Computed values

Within PBEsol, the (001) surface of tetragonal Ta2Nb2Re3 intermetallic [I4/mmm] is found to have a surface energy of 3.53 J/m2.
trigonal beryllium tin oxide (Be12Sn2O15) [P3m1] (temperature: 300) was studied in r²SCAN, where its mean lattice thermal conductivity with one isotope of each element at 300 K by the Boltzmann equation in r2SCAN equals 17.07 W/(m K), its share of the heat-carrying phonons' scattering that is by four-phonon collisions at 300 K by the Boltzmann equation in r2SCAN equals 2.8 % and its free path beyond which half of the heat is carried at 300 K by the Boltzmann equation in r2SCAN equals 112.8 nm.
Within r2SCAN+rVV10, rhombohedral GeSnTe5Zn3 [R3m] is found to have an energy of formation of -0.35 eV/atom.
Tl2Ti2O7 [Pnma] was studied in r²SCAN, where its computed band gap equals 0.52 eV.
SnGe2N4 [R-3m] (wavelength: 355, thickness: 2000, diameter: 50, bias: 3, gap: HSE06, bands: semilocal, electron mobility: 294) was studied in AMSET (on r2SCAN's bands) (remark: with an input set by hand), where its mobility of holes in the photodiode equals 44.1 cm²/(V s).
tetragonal CdCuHgInTe4 [I-4] was studied in HSE06, where its computed least direct gap equals 0.80 eV.
rhombohedral Au4Zn3Al intermetallic [R-3m] was studied in r²SCAN, where its root-mean-square Fermi velocity equals 15.32 10⁵ m/s, its plasma frequency along a equals 9.04 eV, its plasma frequency along b equals 9.04 eV and its plasma frequency along c equals 8.84 eV.
monoclinic ordered In2Te3.5Se1.5 [Pm] was studied in G₀W₀@r2SCAN (with r2SCAN's spin-orbit coupling added), where its computed least direct gap by G0W0 with spin-orbit coupling equals 1.67 eV and its computed excess of the least direct gap over the band gap by G0W0 with spin-orbit coupling equals 0.02 eV.
triclinic B3O12PaTa2 [P-1] was studied in Boltzmann equation in r2SCAN, where its ratio of the best direction's lattice thermal conductivity to the worst's at 300 K by the Boltzmann equation in r2SCAN equals 1.22, its lattice thermal conductivity in its worst direction at 300 K by the Boltzmann equation in r2SCAN equals 12.18 W/(m K), its mean width of the phonons, as a share of their frequency, at 300 K by the Boltzmann equation in r2SCAN equals 0.92 % and its mean lattice thermal conductivity in r2SCAN at 300 K equals 13.6 W/(m K).
V3CuZn [P4/nmm] was studied in r²SCAN, where its net moment equals 0.00 μB/atom.
tetragonal Hf3Nb5Cu3 intermetallic [I4mm] was studied in r²SCAN, where its volume equals 17.3 Å³/atom.
triclinic bismuth mercury tantalum fluoride (Bi2Hg4TaF12) [P1] was studied in r2SCAN+rVV10, where its energy of formation equals -2.36 eV/atom.
trigonal AsBrGaH [P3m1] was studied in HSE06, where its computed band gap equals 1.98 eV.
When As2O5 (P212121) is measured, the volume is 12.07 Å³/atom (diffraction). tetragonal arsenic(V) oxide was studied in r²SCAN, where its volume equals 12.3 Å³/atom.
tetragonal LaAg6In6 intermetallic [P4/nbm] was studied in r²SCAN, where its volume equals 22.6 Å³/atom.
Within r²SCAN, the (100) surface of ZrWCo [Imma] is found to have a surface energy of 2.72 J/m2.
alumotantite (aluminium tantalate) was studied in r2SCAN, quasi-harmonic to first order, where its mean linear thermal expansion at 300 K by r2SCAN equals 4.4 10⁻⁶/K, its mean linear thermal expansion from 300 to 1000 K by r2SCAN equals 5.8 10⁻⁶/K, its mean Grüneisen parameter at 300 K by r2SCAN equals 1.17 and its thermal pressure coefficient at 300 K by r2SCAN equals 3.35 MPa/K.
Within r²SCAN, the (10-3) surface of monoclinic platinum iridium selenide (Pt4IrSe4) [P2_1/c] is found to have a work function of 5.32 eV.
orthorhombic lithium bismuth sulfide (LiBiS2) [Cmcm] was studied in HSEsol, where its computed band gap equals 1.58 eV.
monoclinic BaMnNd2S4Se [C2/m] was studied in HSE06 (remark: 4f levels left out), where its computed band gap equals 1.98 eV.
RuAs4 [P-1] was studied in r²SCAN, where its density equals 6.99 g/cm³, its energy above competing phases equals 30 meV/atom and its cohesive energy equals 3.80 eV/atom.
Within r2SCAN+rVV10, VReS4 [Pbcm] is found to have a shear modulus of 39 GPa and a Young's modulus of 96 GPa.
Within r²SCAN, the (310) surface of orthorhombic bismuth titanium oxide (Bi2TiO5) [Cmc2_1] is found to have an ionization energy of 7.01 eV.
triclinic Co2Ni13 intermetallic [P-1] was studied in r²SCAN, where its bulk modulus equals 220 GPa.